HSE06+D3(BJ) run on 1T-HfS2 [No. 164], -0.75% strain applied along the [11-20] axis finished: computed VBM–CBM gap = 1.80 eV [measured: unstrained HfS2 (1T layered, P-3m1): band gap = 2.0 eV]
LDA+U run on chalcopyrite ZnSiN2 finished: ⟨ε∞⟩ = 4.989, mean long-wavelength refractive index = 2.233, Δn (ne − no) = -0.021 [measured: ZnSiN2 (Pna21): refractive index = 2.18 (film, at 676.4 nm, in the basal plane, TM guided mode, assumed to be n_y)]